When Sc6Ru4FeCo in P4/mmm (2 + 2 superlattice) is calculated with HISS, the net magnetization is 0.22 μB per atom.
When As2 Bi1 Sb1 Sc4 in R-3m, #166 (1 + 1 superlattice) is calculated with DFT (r2SCAN), the heat of formation is -1.28 eV atom⁻¹.
We ran DFT (r2SCAN) on Mo2 Nb1 Ru3 in P-6m2, #187 and found that its calculated band-gap energy is 0.00 eV.
We ran DFT (r2SCAN) on Pt2 Ta1 in Cmcm, #63 and found that its unit-cell edge length a is 8.447 Å, its lattice constant b is 4.813 Å, its cell length c is 4.770 Å, its ρ is 19.56 g/cm³, its ⟨d_NN⟩ is 2.720 Å and its mean bond length at the Pt site for 12-fold coordination is 2.861 Å. Experiment gives it a = 8.403, b = 4.785, c = 4.744 Å (diffraction, on the paper's own axes).
When Hf1 In1 N2 in P4/nmm, #129 (4 + 4 superlattice) is calculated with DFT (r2SCAN), the heat of formation is -0.87 eV atom⁻¹.
When M-type LuTaO4 in C2/c, #15 is calculated with DFT-PBEsol, the direction-averaged hole mass m_h (harmonic mean) is 1.786 m0.
We ran hybrid DFT (HSE06) on ScSeF in P4/nmm and found that its heat of formation is -2.77 eV atom⁻¹.
We ran DFT-PBEsol on Ca1 S2 Y1 in P4/mmm, #123 and found that its heat of formation is -2.18 eV atom⁻¹.